formula, space group, system, functional, remark, result, measured
HgAu2GeSeS3, Cm, (010) surface, DFT (r2SCAN), -, surface energy per unit area 0.12 J/m^2, -
Na2ZnSnS4, I-4, (100) surface, DFT (r2SCAN), -, IP 6.40 eV, -
Ta3MoS8, "Cm, #8", -, r2SCAN+rVV10, -, heat of formation -1.15 eV atom⁻¹, -
NiPdTe, "P4/nmm, #129", "(201) surface plane, non-spin-polarized", DFT (r2SCAN), -, surface energy per unit area 0.59 J/m^2, -
Ba24MnSi7O40, "I-4m2, #119", -, r2SCAN0, the magnetic order is undecided, largest site-resolved magnetic moment 2.37 μB; volume magnetization μ0M 0.03 T, -
CdZnSi2As4, "I-4, #82", carriers: holes, "a thermal average over PBEsol's bands (fitted to HSE06's, with spin-orbit coupling)", -, valence-band conductivity effective mass based on HSE06 bands 0.434 mₑ, -
Cs2SiSe4, "C2/m, #12", -, r2SCAN+rVV10, -, shear modulus 8 GPa; Young's modulus (Y) 21 GPa, -
NiTaO4, "P2/c, #13", -, DFT (r2SCAN), the magnetic order is undecided, largest site-resolved magnetic moment 0.89 μB; volume magnetization μ0M 0.19 T; energy gain of the FM state over the most stable alternative spin configuration 0.0 meV per magnetic atom, -
C54-titanium disilicide, -, (111) surface plane, DFT (r2SCAN), "on (111), C next to Si, H to Si and Ti", DFT-r2SCAN energy of side-by-side CH4 dissociation products 0.21 eV, -
SrSn3Se4, "Pm, #6", -, r2SCAN+rVV10, -, V/N 27.7 Å3/atom, -
MnCoAl2, "I4/mmm, #139", (111) surface plane, DFT (r2SCAN), -, surface energy per unit area 1.91 J/m^2, -
Cu2HgGeTe2S2, "C2, #5", (100) surface plane, r2SCAN+rVV10, -, surface energy per unit area 0.44 J/m^2, -
LaAsO3, P21/c, -, hybrid DFT (HSE06), -, calculated smallest valence-to-conduction band separation at the same k-point 4.93 eV, -
Fe2Co3Al, "Cmmm, #65", (131) surface plane, DFT (r2SCAN), -, work function 4.85 eV, -
manganese orthoborate (Mn3(BO3)2), "Pnnm, #58", -, r2SCAN+U, -, heat of formation -2.36 eV atom⁻¹, -
MgPd2In3, "Fd-3m, #227", -, DFT (r2SCAN), -, shear modulus 21 GPa; Young's modulus (Y) 57 GPa, -
Fe2Ga2S5, "P-3m1, #164", -, hybrid DFT (HSE06), -, calculated smallest valence-to-conduction band separation at the same k-point 2.08 eV, -
Sr16Y7Bi8SnO48, P-1, -, r2SCANh, -, mass density 6.48 g/cc; energy relative to competing phases 20 meV per atom, -
hafnium tungstate (HfW2O8), "C2/c, #15", -, hybrid DFT (HSE06), -, V/N 12.9 Å3/atom, -
Co2InGe, "Fm-3m, #225", -, DFT (r2SCAN), -, bulk modulus 150 GPa, -
potassium monoferrite (KFeO2), "Immm, #71", -, r2SCAN+U, -, V/N 16.6 Å3/atom, KFeO2 (Pbca): volume = 15.55 Å³/atom (diffraction)
caesium hexafluorohafnate (Cs2HfF6), "P-3m1, #164", -, DFT (r2SCAN), -, r2SCAN high-frequency relative permittivity 2.23, -
K2AuSb, "Cmcm, #63", -, DFT (r2SCAN), -, mass density 4.85 g/cc; energy relative to competing phases -42 meV per atom; E_coh 2.54 eV atom⁻¹, -
Hf4GaAlC2, "P-6m2, #187", -, DFT (r2SCAN), -, bulk modulus 147 GPa, -